Calculations on beta-HfMo2O8 [C2/c] (+3% uniaxial strain along [100]) with PBEsol yield a calculated band gap Eg of 2.9 eV.
With HISS, we obtain for lanthanum ruthenium indium boride (LaRu₂In₂B) [P4/mmm, no. 123] a calculated band gap Eg of 0.0 eV.
With HSE03, we obtain for Y3Co2Ga [P4/mmm] (-2.25% biaxial strain in the (001) plane) a density of states within about 0.2 eV of the Fermi energy of 0.450 states/eV per atom, a spin polarisation near the Fermi level of 2.16 %, a largest atomic spin magnetic moment of 1.661 Bohr magnetons, a ΔE vs. the undeformed cell of 9.307 meV per atom and an avg. in-plane stress (+ = tension) of -3.058 GPa.
Calculations on rubidium gold sulfide (RbAuS₂) [Pmmm, no. 47] with r2SCAN yield a cell volume per atom of 28 Å3/atom.
Calculations on Rh₂Ru intermetallic [Immm, no. 71] with PBEsol yield a cell volume per atom of 13 Å3/atom.
Calculations on 1T-HfS2 [P-3m1] (+1.5% uniaxial strain along [11-20]) with r2SCAN+D3(BJ) yield a ΔE vs. the undeformed cell of 2.134 meV per atom and a uniaxial normal stress (compression negative) of 2.123 GPa.
Calculations on Cr₂Ni intermetallic [Fd-3m, no. 227] with r2SCAN yield a lowest zone-center optical phonon frequency (negative if imaginary) of 144.7 cm-1.
With HSE06, we obtain for V₂Fe intermetallic [P-3m1, no. 164] (under 5 GPa) a lowest zone-center optical phonon frequency (negative if imaginary) of 270.5 cm-1.
Calculations on ZnMoN2 [P63mc] (+2% biaxial strain in the (10-10) plane) with optB86b-vdW yield a density of states within about 0.2 eV of the Fermi energy of 0.043 states/eV per atom.
Calculations on In₂Sn intermetallic [C2/m, no. 12] with HSE06 (remark: doubtful: it relaxed to a cell whose proportions differ from the given one's by over 8%) yield a formation energy of 0.0 eV atom⁻¹.
Calculations on barium magnesium selenide (BaMgSe₂) [Cmcm, no. 63] (constrained to the BaMgS₂ lattice) with PBEsol (remark: without LO-TO splitting) yield a maximum zone-center phonon frequency (no LO-TO splitting) of 371 cm-1.
With r2SCAN, we obtain for ZnPbSn2P3Sb [P1] (+1% biaxial strain in the (100) plane) a maximum distance from Pb to its first-shell neighbors of 2.984 Å and a relative change in the (100) interplanar spacing of -1.422 %.
With SevenNet-0 (machine-learned potential), we obtain for lanthanum yttrium vanadium oxide (LaYV₂O₈) [I-4, no. 82] (under biaxial strain of -1% in the (100) plane) a ΔE vs. the undeformed cell of 1.341 meV per atom and an avg. in-plane stress (+ = tension) of -1.658 GPa.
Calculations on gallium aluminum arsenide (Ga₅AlAs₆) [P3m1, no. 156] with PBEsol yield a lowest zone-center optical phonon frequency (negative if imaginary) of 36.96 cm-1, a directionally averaged lattice thermal conductivity κL at room temperature of 26.30 W m-1 K-1, a κL (⊥ c, 300 K) of 29.55 W m-1 K-1 and an orientation-averaged phonon thermal conductivity at room temperature for isotopically pure material of 26.66 W m-1 K-1.
Calculations on Sc₂SeO [R-3m, no. 166] with HISS (remark: doubtful) yield a calculated band gap Eg of 0.3 eV.
With PBEsol+D3, we obtain for rock-salt MgSe [Fm-3m] a cell volume per atom of 20 Å3/atom.
With GW (G0W0 from PBEsol), we obtain for w-BN [P63mc] (-4.5% uniaxial strain along [11-20], other dimensions held) a calculated min. direct gap of 9.936 eV. As measured, BN (hexagonal (layered), P63/mmc) has a smallest direct gap of 6.42 eV (film, 300 K, photocurrent excitation spectroscopy).
Calculations on TaCrSrBaO₆ [F-43m, no. 216] (under 6 GPa) with MACE-MPA-0 (machine-learned potential) (remark: not the ground state) yield a lowest zone-center optical phonon frequency (negative if imaginary) of 25.47 cm-1.
With r2SCAN+rVV10, we obtain for Pt₂Hf₃SSe₉ [P3m1, no. 156] (uniaxial strain ε = +1% along [1-100]) a ⟨ε⊥⟩ of -0.266 %.
Calculations on calcium rhenium oxide (CaRe₂O₈) [P-3m1, no. 164] with r2SCAN+D3(BJ) yield a density ρ of 5.174 g/cm3, a mean nearest-neighbor separation of 1.777 Å, an a of 6.327 Å and an average Re-site bond length (4 nearest neighbors) of 1.726 Å. In the lab, CaRe2O8 (phase not stated) shows a density of 4.94 g/cm³.
Calculations on Sn₃ZrTeSe₇ [Pm, no. 6] with rVV10 yield a density of states within about 0.4 eV of the Fermi energy of 0.410 states/eV per atom, a Voigt–Reuss–Hill shear modulus of 11.79 GPa, a VRH Young's modulus of 31.45 GPa, a highest Gamma-point phonon wavenumber of the calculated cell of 220.9 cm-1, a mixing enthalpy with respect to P2/m ZrSn₃Se₈ and P2/m ZrSn₃Te₈ of 5.518 meV per atom and a Voigt-Reuss-Hill Poisson ratio ν_VRH of 0.334.
Calculations on CV₂ [P-3m1, no. 164] (shear strain of +3.6% between the [0001] and [1-100] directions) with LDA (remark: without LO-TO splitting) yield a maximum zone-center phonon frequency (no LO-TO splitting) of 723 cm-1.
With r2SCAN, we obtain for SrAuIn2Ge [I4mm] a formation energy of -0.6 eV atom⁻¹.
Calculations on rutile NbO2 [P42/mnm] with r2SCAN yield a cell volume per atom of 12 Å3/atom. Experiment gives NbO2 (I41/a) a volume of 11.72 Å³/atom (diffraction).
With r2SCAN, we obtain for Mg4Sc4ZnCu [Cmmm] a cell volume per atom of 21 Å3/atom.
With r2SCAN, we obtain for TiRhCuGa intermetallic [F-43m, no. 216] (constrained to the TiRhCuSn lattice) a density of states within about 0.2 eV of the Fermi energy of 0.808 states/eV per atom, a Fermi velocity averaged over the Fermi surface of 2.930 10⁵ m/s and a largest atomic spin magnetic moment of 0.000 Bohr magnetons.
Calculations on Sc₃Pd₂Cu intermetallic [P4/mmm, no. 123] with PBEsol yield a calculated band gap Eg of 0.0 eV.
With MACE-MPA-0 (machine-learned potential), we obtain for Hg5MgSe2Te4 [P3m1] (remark: without LO-TO splitting) a maximum zone-center phonon frequency (no LO-TO splitting) of 245 cm-1.
With PET-OMat-S (machine-learned potential), we obtain for hcp Co [P63/mmc] (+1% uniaxial strain along [1-100]) a ΔE vs. the undeformed cell of 0.804 meV per atom and a uniaxial normal stress (compression negative) of 2.368 GPa.
Calculations on potassium tantalum fluoride (KTaF₆) [R-3, no. 148] (constrained to the TlTaF₆ lattice) with DD-PBE0 yield a calculated band gap Eg of 14.0 eV.
Calculations on NiRu3Cu8 [P-3m1] (on the lattice of Co3NiCu8) with PET-OMat-S (machine-learned potential) (remark: without LO-TO splitting) yield a maximum zone-center phonon frequency (no LO-TO splitting) of 302 cm-1.
Calculations on MgYIr₂Ga₂ intermetallic [P-3m1, no. 164] (under biaxial strain of -2% in the (0001) plane) with r2SCAN yield a density of states within about 0.2 eV of the Fermi energy of 0.276 states/eV per atom, a ΔE vs. the undeformed cell of 14.84 meV per atom and an avg. in-plane stress (+ = tension) of -6.881 GPa.